ordered Ta₀.₇₅Nb₀.₂₅C (#221) by PBEsol → calculated density 12.95 g/cm^3, ⟨d_NN⟩ 2.221 angstrom, length of lattice vector a 4.442 angstrom, average nearest-neighbor distance at the 6-coordinate Nb site 2.221 angstrom
CsBiSe₂ (cesium bismuth selenide) (#166) by PBEsol → calculated density 6.266 g/cm^3, ⟨d_NN⟩ 3.106 angstrom, length of lattice vector a 4.300 angstrom, unit cell dimension c 24.82 angstrom, average nearest-neighbor distance at the 6-coordinate Cs site 3.538 angstrom
Pb2CdTe3 (P-3m1) by r2SCAN → calculated density 7.738 g/cm^3, ⟨d_NN⟩ 3.160 angstrom, length of lattice vector a 4.516 angstrom, unit cell dimension c 11.05 angstrom, average nearest-neighbor distance at the 6-coordinate Cd site 3.082 angstrom
Ge₃C (#115) by r2SCAN → calculated density 5.631 g/cm^3, ⟨d_NN⟩ 2.168 angstrom, length of lattice vector a 3.605 angstrom, unit cell dimension c 5.217 angstrom, average nearest-neighbor distance at the 4-coordinate C site 2.103 angstrom
Ti3InN (Pm-3m) by PBEsol → calculated density 6.326 g/cm^3, ⟨d_NN⟩ 2.247 angstrom, length of lattice vector a 4.151 angstrom, average nearest-neighbor distance at the 6-coordinate N site 2.075 angstrom; vs measured: density 6.15 g/cm³ (cubic, X-ray density), a = 4.19 Å (perovskite)
CaSiO₃ (#167) by r2SCAN → calculated density 2.793 g/cm^3, ⟨d_NN⟩ 1.732 angstrom, length of lattice vector a 5.412 angstrom, unit cell dimension c 16.34 angstrom, average nearest-neighbor distance at the 3-coordinate Si site 1.575 angstrom; vs measured: CaSiO3 (phase not stated): density 2.915 g/cm³ (293 K)
C15 LaPt₂ by PBEsol → calculated density 15.12 g/cm^3, ⟨d_NN⟩ 2.897 angstrom, length of lattice vector a 7.747 angstrom, average nearest-neighbor distance at the 16-coordinate La site 3.248 angstrom; vs measured: a = 7.774 Å (diffraction)
ordered Mg₀.₅Zn₀.₅Te (#115) by PBEsol → calculated density 4.687 g/cm^3, ⟨d_NN⟩ 2.679 angstrom, average bond length from Zn to its 4 closest atoms 2.649 angstrom, average bond length from Mg to its 4 closest atoms 2.768 angstrom
K8Te3Se (Pm-3m) by PBEsol → calculated density 2.531 g/cm^3, ⟨d_NN⟩ 3.400 angstrom, length of lattice vector a 7.980 angstrom, average bond length from Te to its 8 closest atoms 3.484 angstrom, average bond length from Se to its 8 closest atoms 3.372 angstrom
Heusler ZrNi₂Al by PBEsol → calculated density 7.042 g/cm^3, ⟨d_NN⟩ 2.623 angstrom, length of lattice vector a 6.057 angstrom, average nearest-neighbor distance at the 8-coordinate Ni site 2.623 angstrom; vs measured: a = 6.123 Å (Cu2MnAl type)
ZrSiSe (#129) by PBEsol → calculated density 6.081 g/cm^3, length of lattice vector a 3.589 angstrom, average nearest-neighbor distance at the 9-coordinate Zr site 2.803 angstrom; vs measured: density 5.98 g/cm³ (tetragonal, X-ray density), a = 3.63 Å (tetragonal)
Ti-Al compound TiAl (#164), 2/2 superlattice by PBEsol → calculated density 3.781 g/cm^3, ⟨d_NN⟩ 2.773 angstrom, length of lattice vector a 2.924 angstrom, unit cell dimension c 8.877 angstrom, average bond length from Ti to its 12 closest atoms 2.855 angstrom, average bond length from Al to its 12 closest atoms 2.858 angstrom; vs measured: TiAl (P4/mmm): density 3.9 g/cm³
Ti2CuGa (I4/mmm) by PBEsol → calculated density 6.586 g/cm^3, ⟨d_NN⟩ 2.715 angstrom, length of lattice vector a 3.920 angstrom, unit cell dimension c 7.513 angstrom, average nearest-neighbor distance at the 12-coordinate Ga site 2.734 angstrom
Ni-Ag-Ru compound NiAgRu₂ (#139) by PBEsol → calculated density 11.42 g/cm^3, ⟨d_NN⟩ 2.588 angstrom, length of lattice vector a 3.660 angstrom, unit cell dimension c 8.003 angstrom, average nearest-neighbor distance at the 12-coordinate Ru site 2.670 angstrom
Ir-Cu compound IrCu₂ (#139) by r2SCAN → calculated density 14.09 g/cm^3, ⟨d_NN⟩ 2.565 angstrom, length of lattice vector a 2.629 angstrom, unit cell dimension c 10.88 angstrom, average nearest-neighbor distance at the 12-coordinate Ir site 2.631 angstrom
Cs-Au compound CsAu (#221), (110) plane strained biaxially by +2.4% by PBEsol → calculated density 7.421 g/cm^3, ⟨d_NN⟩ 3.588 angstrom, d_min(Au–first shell) 3.588 angstrom, longest Au bond length in the first coordination shell 3.680 angstrom, out-of-plane strain ε_⊥ for the (110) orientation -1.491 %; vs measured: unstrained CsAu (CsCl type, Pm-3m): density 7.065 g/cm³
antiperovskite Sc₃InC by PBEsol → calculated density 4.750 g/cm^3, ⟨d_NN⟩ 2.440 angstrom, length of lattice vector a 4.506 angstrom, average nearest-neighbor distance at the 12-coordinate In site 3.186 angstrom; vs measured: a = 4.54 Å (powder)
zinc-blende CdTe, (001) plane strained biaxially by +3% by PBEsol → calculated density 5.729 g/cm^3, ⟨d_NN⟩ 2.830 angstrom, d_min(Te–first shell) 2.830 angstrom, longest Te bond length in the first coordination shell 2.830 angstrom, out-of-plane strain ε_⊥ for the (001) orientation -4.179 %; vs measured: unstrained CdTe (F-43m): density 5.9 g/cm³ (298 K)
AgCd (Pm-3m) by PBEsol → calculated density 10.10 g/cm^3, ⟨d_NN⟩ 2.865 angstrom, length of lattice vector a 3.308 angstrom, average nearest-neighbor distance at the 8-coordinate Ag site 2.865 angstrom; vs measured: a = 3.33 Å (β', B2, phase below 210 °C)
zinc-blende GaN (F-43m) by PBEsol → calculated density 6.117 g/cm^3, ⟨d_NN⟩ 1.947 angstrom, length of lattice vector a 4.497 angstrom, average nearest-neighbor distance at the 4-coordinate N site 1.947 angstrom; vs measured: density 6.095 g/cm³ (zincblende), a = 4.53 Å (zincblende)
B2 MgLa by PBEsol → calculated density 4.539 g/cm^3, ⟨d_NN⟩ 3.385 angstrom, length of lattice vector a 3.909 angstrom, average nearest-neighbor distance at the 8-coordinate La site 3.385 angstrom; vs measured: a = 3.98 Å (B2)
ordered Zr₀.₅Ti₀.₅N (#187) by PBEsol → calculated density 6.574 g/cm^3, ⟨d_NN⟩ 2.175 angstrom, length of lattice vector a 3.046 angstrom, unit cell dimension c 5.252 angstrom, average nearest-neighbor distance at the 6-coordinate Ti site 2.154 angstrom
Ni-Al compound NiAl₂ (#63) by PBEsol → calculated density 4.752 g/cm^3, ⟨d_NN⟩ 2.517 angstrom, length of lattice vector a 3.497 angstrom, cell length b 11.59 angstrom, unit cell dimension c 3.884 angstrom, average nearest-neighbor distance at the 12-coordinate Ni site 2.658 angstrom
rock-salt BaS (#225), (110) plane strained biaxially by -0.8% by PBEsol → calculated density 4.457 g/cm^3, ⟨d_NN⟩ 3.145 angstrom, d_min(S–first shell) 3.145 angstrom, longest S bond length in the first coordination shell 3.168 angstrom, out-of-plane strain ε_⊥ for the (110) orientation 0.609 %; vs measured: unstrained BaS (Fm-3m): density 4.25 g/cm³
cubic Laves phase YIr₂ by PBEsol → calculated density 14.94 g/cm^3, ⟨d_NN⟩ 2.802 angstrom, length of lattice vector a 7.494 angstrom, average nearest-neighbor distance at the 6-coordinate Ir site 2.649 angstrom; vs measured: a = 7.518 Å (C15)
AlSb (F-43m), +1.5% biaxial strain in the (110) plane by PBEsol → calculated density 4.150 g/cm^3, ⟨d_NN⟩ 2.675 angstrom, d_min(Al–first shell) 2.675 angstrom, longest Al bond length in the first coordination shell 2.693 angstrom, out-of-plane strain ε_⊥ for the (110) orientation -0.926 %; vs measured: unstrained AlSb (F-43m): density 4.26 g/cm³ (300 K)
MgPbS2 (P4/mmm) by PBEsol → calculated density 5.523 g/cm^3, ⟨d_NN⟩ 2.807 angstrom, average bond length from Pb to its 6 closest atoms 2.811 angstrom, average bond length from Mg to its 6 closest atoms 2.811 angstrom
ZrNbC (R3m) by PBEsol → calculated density 7.149 g/cm^3, ⟨d_NN⟩ 2.205 angstrom, length of lattice vector a 3.212 angstrom, unit cell dimension c 15.30 angstrom, average nearest-neighbor distance at the 3-coordinate Nb site 2.168 angstrom
Sc3Rh2Au (P-3m1) by PBEsol → calculated density 8.674 g/cm^3, ⟨d_NN⟩ 2.759 angstrom, length of lattice vector a 4.586 angstrom, unit cell dimension c 5.652 angstrom, average bond length from Rh to its 8 closest atoms 2.805 angstrom, average bond length from Au to its 8 closest atoms 2.832 angstrom
ordered K₁.₂₅Na₀.₇₅O (#215) by PBEsol → calculated density 2.407 g/cm^3, ⟨d_NN⟩ 2.622 angstrom, length of lattice vector a 6.097 angstrom, average bond length from Na to its 4 closest atoms 2.622 angstrom, average bond length from K to its 4 closest atoms 2.651 angstrom
rock-salt LiCl (Fm-3m) by PBEsol → calculated density 2.172 g/cm^3, ⟨d_NN⟩ 2.530 angstrom, length of lattice vector a 5.061 angstrom, average nearest-neighbor distance at the 6-coordinate Cl site 2.530 angstrom; vs measured: density 2.068 g/cm³ (single crystal, 295 K), a = 5.14 Å (cubic, 298 K, asymmetric X-ray film method)
CdHgSeTe (#156) by PBEsol → calculated density 6.837 g/cm^3, ⟨d_NN⟩ 2.690 angstrom, length of lattice vector a 4.466 angstrom, unit cell dimension c 7.305 angstrom, average nearest-neighbor distance at the 4-coordinate Hg site 2.732 angstrom